DFT results

## C15Bi2O15W3 [P-1], at 2 GPa
r2SCAN+rVV10+SOC results
remark: doubtful: the cell isn't fully relaxed
theoretical band gap: 1.8 eV

## monoclinic BeCuGaSe₃ [Cc], biaxially strained by +1% in the (001) plane
DFT-HSE06 results
theoretical band gap: 2.1 eV

## trigonal NbSn₃S₂Se₆ [P3m1]
DFT-HSE06 results
theoretical band gap: 0.0 eV

## monoclinic KAgHgS₂ [C2/m], biaxially strained by +1.5% in the (010) plane
GW (G0W0 from HSE06) results
theoretical band gap: 1.5 eV

## tetragonal HfNbAg [I4mm]
DFT (LDA) results
theoretical band gap: 0.0 eV

## monoclinic Hf₃Ni₂Si₃Ge [Cm]
DFT-HSE06 results
theoretical band gap: 0.0 eV

## AgLi2AcBi2 [P-3m1]
DFT-PBEsol results
remark: doubtful: the gap is so narrow that the bands may be crossed or inverted
theoretical band gap: 0.0 eV

## rhombohedral Ni₂CuSn₄ [R-3m], biaxially strained by +2% in the (0001) plane
OFR2 results
theoretical band gap: 0.0 eV

## tetragonal Y₂Sc₂O [P4/mmm], under 4 GPa
rev-vdW-DF2 results
theoretical band gap: 0.0 eV

## monoclinic RuSe₄ [C2/m]
DFT (LDA) results
theoretical band gap: 0.0 eV

## tetragonal LaCo₂B₂ [I4/mmm]
DFT-HSE06 results
theoretical band gap: 0.0 eV
observed: band gap 0 eV (metallic, no gap)

## hexagonal UPt₂Sn [P6₃/mmc]
DFT (LDA) results
theoretical band gap: 0.0 eV
observed: band gap 0 eV (ZrPt2Al type, a metal, no gap)

## orthorhombic PbPd₆Bi [Cmmm], Cmmm ordering
DFT-PBEsol results
theoretical band gap: 0.0 eV

## orthorhombic Ca₃ScNSb₂ [Immm], uniaxially strained by +1% along [010]
DFT-HSE06 results
theoretical band gap: 0.4 eV

## Y3O [P6322]
r2SCAN+SOC results
theoretical band gap: 0.0 eV

## orthorhombic Na₂SiSe₃ [Cmc2₁], +1% biaxial strain parallel to (001), zero out-of-plane strain
DFT (LDA) results
theoretical band gap: 1.9 eV